DFT results

[PET-MAD-S 1.6+D3(BJ) (machine-learned potential)] AgNCO (P2_1/m), ε_biax = +2% in the (001) plane (remark: without LO-TO splitting): highest Γ-point phonon frequency = 2210 cm⁻¹ [experiment: unstrained AgNCO (P21/m): highest zone-centre phonon 2152 cm⁻¹ (powder, FT-IR absorption)]
[PET-OMat-S (machine-learned potential)] In2TiO5 (indium titanium oxide) (Cmcm) (remark: without LO-TO splitting): highest Γ-point phonon frequency = 763 cm⁻¹